Computed values

Cs1 Ge1 Se4 Sm1 in #19; rVV10; volume: 32.0 Å³ per atom [experimental value: volume 31.04 Å³/atom (298 K, diffraction)]
ilmenite-type NaBiO3; PBEsol; volume: 14.6 Å³ per atom [experimental value: volume 14.30 Å³/atom (diffraction)]
ottemannite Sn2S3; LDA; volume: 22.0 Å³ per atom [experimental value: volume 23.34 Å³/atom (diffraction)]
LiIn in Fd-3m; r2SCAN+rVV10; volume: 19.6 Å³ per atom [experimental value: volume 19.53 Å³/atom (diffraction)]
K2ZnSn2Se6 in P4/ncc; optB88-vdW; volume: 30.2 Å³ per atom [experimental value: volume 29.55 Å³/atom (293 K, diffraction)]
O1 S6 Sn2 Sr2 Zn1 in #113; BEEF-vdW; volume: 26.0 Å³ per atom
Pb2 Pd1 in #140; LAK; volume: 26.5 Å³ per atom [experimental value: volume 22.95 Å³/atom (diffraction)]
γ-CuCl; r2SCAN+rVV10; volume: 18.9 Å³ per atom [experimental value: volume 19.90 Å³/atom (diffraction)]
antifluorite Be2B in Fm-3m; vdW-DF2; volume: 8.0 Å³ per atom [experimental value: volume 8.49 Å³/atom (diffraction)]
Cs2AgSbCl6 double perovskite; vdW-DF2; volume: 33.3 Å³ per atom [experimental value: volume 30.32 Å³/atom (213 K, diffraction)]
BaSO4 in Pnma; MACE-MPA-0 (a learned potential that was trained on PBE), at its own relaxed structure and not DFT's; volume: 15.2 Å³ per atom [experimental value: volume 14.45 Å³/atom (diffraction)]
alpha-SrSiO3 in C2/c; PET-OMat (a learned potential that was trained on PBE), at its own relaxed structure and not DFT's; volume: 15.4 Å³ per atom [experimental value: volume 14.87 Å³/atom (293 K, diffraction)]